Q: What does DFT-r2SCAN give for a sheet of CrSe2 (remark: not the ground state)?
A: The net magnetization is 0.8 Bohr magnetons per atom.

Task: estimate the rev-vdW-DF2 result for trippkeite (CuAs₂O₄) (-1.5% biaxial strain parallel to (110)).
Answer: net magnetization 0.1 Bohr magnetons per atom
As measured, CuAs2O4 (P42/mbc) has a net moment of 0.15 μB/atom (at 1.85 K, by SQUID magnetometry, on randomly oriented crystals).

Q: What does DFT-r2SCAN give for Ag2NiPbO4 [P2/m] (on the lattice of Na2NiPbO4)?
A: The net magnetization is 0.2 Bohr magnetons per atom.

Q: What does DFT-PBEsol give for tetragonal Fe₇Pt₃PdNi₃ [P4mm] (lattice parameters set to Fe₇Co₃PdNi₃ values)?
A: The net magnetization is 1.6 Bohr magnetons per atom.

Task: estimate the DFT-r2SCAN result for hexagonal MoCu₃Co₂ [P-6m2].
Answer: net magnetization 0.6 Bohr magnetons per atom

Q: What does DFT-r2SCAN give for monoclinic MnPt₂Pd₈ [C2/m] (alternating spin-up and spin-down (001) planes)?
A: The net magnetization is 0.0 Bohr magnetons per atom.

Task: estimate the r²SCAN-L result for rhombohedral BaOsF₆ [R-3].
Answer: net magnetization 0.2 Bohr magnetons per atom

Q: What does DFT-PBEsol give for Co6CAs2 [P-31m] (at 10 GPa)?
A: The net magnetization is 0.4 Bohr magnetons per atom.

Task: estimate the DFT (LDA) result for Eu2H3Cl [P-3m1] (+2.4% biaxial strain in the (0001) plane).
Answer: net magnetization 2.3 Bohr magnetons per atom

Q: What does TM give for trigonal VPt₂S₆ [P-3m1]?
A: The net magnetization is 0.1 Bohr magnetons per atom.

Task: estimate the DFT-HSE06 result for triclinic V₂MoTe₆ [P-1] (remark: doubtful).
Answer: net magnetization 0.2 Bohr magnetons per atom

Task: estimate the N12 result for tetragonal Zr₄Fe₂IrRh [P4/mmm].
Answer: net magnetization 0.2 Bohr magnetons per atom

Task: estimate the DFT-HSE06 result for monoclinic CuCrTe₂ [Cm] (remark: not the ground state).
Answer: net magnetization 0.0 Bohr magnetons per atom

Q: What does DFT-HSE06 give for triclinic MnGe₂O₅ [P-1] (lattice parameters set to HgGe₂O₅ values)?
A: The net magnetization is 0.6 Bohr magnetons per atom.

Q: What does DFT-PBEsol give for trigonal KCdCrBr₆ [P312] (-1% biaxial strain parallel to (0001))?
A: The net magnetization is 0.3 Bohr magnetons per atom.

Q: What does DFT-PBEsol give for monoclinic Rb₂CaMn₂Te₄ [C2/m]?
A: The net magnetization is 0.0 Bohr magnetons per atom.